First-principles data

Ca5S4Se (C2/m, No. 12) was studied in PET-OMat-S (machine-learned potential), where its cell volume per atom equals 24 A^3/atom.
When Mg0.5Zn0.5O (alloy) is measured, the band gap is 4.5 eV (film). A substitutional In impurity at the Zn site (site 2 of 2) in MgZnO2 (C222, No. 21) (1 in every 12 substituted) was studied in optB86b-vdW, where its theoretical widest gap in the density of states around EF equals 1.773 eV and its theoretical HOMO-LUMO gap equals 0.000 eV.
A two-dimensional crystal of Bi3S4 (R-3m, No. 166) (N = 2 layers) was studied in rVV10, where its energy of cleavage equals 0.4 J m⁻².
the (100) ZrSnS4 surface (P21, No. 4) (thickness t = 6.2 Å) was studied in HSE06, where its theoretical bandgap energy equals 2.5 eV.
Ga5N2P2As (Imm2, No. 44) was studied in PBEsol (remark: without LO-TO splitting), where its highest Γ-point phonon frequency equals 496 cm-1.
the (100) Zr2PtSi2 surface (P4/mbm, No. 127) (thickness t = 12.7 Å) was studied in HISS+SOC (remark: doubtful: it includes the strain energy of another functional's geometry), where its surface energy γ equals 2.1 J m⁻².
A substitutional Ge impurity at the Ga site (site 3 of 4) in Ga2PAs (P1, No. 1) (in-plane biaxial strain of +2%, (010) orientation (pseudocubic {110}), 1-in-16 substitution) was studied in PET-MAD-S 1.6 (machine-learned potential), where its ΔE_sub equals 1.1 eV.
Within GLLB-SC, HfS2 (C2/m, No. 12) is found to have a harmonic average of the effective mass of holes over crystal directions of 0.898 m_0.
Within r²SCAN+D3(BJ), a neutral Ti-on-Bi antisite defect in Ti2Pd2GaBi (I-42d, No. 122) (supercell size: 24 atoms, reference: pure elements) is found to have a ΔEf of 2.2 eV.
Experimentally, HgTe (F-43m) has a volume of 33.70 Å³/atom (diffraction). wurtzite HgTe was studied in PBEsol, where its cell volume per atom equals 35 A^3/atom.
Within LDA, Zn4Si3GeO12 (P-1, No. 2) (remark: doubtful: it includes the strain energy of another functional's geometry) is found to have an enthalpy of mixing ΔH_mix from the Pnma end members ZnGeO3 and ZnSiO3 of 5.771 meV atom⁻¹.
Within MACE-MPA-0 (machine-learned potential), CaGeSeO6 (P312) is found to have a min. optical phonon freq. at Γ (imag. as negative) of 171.8 cm-1.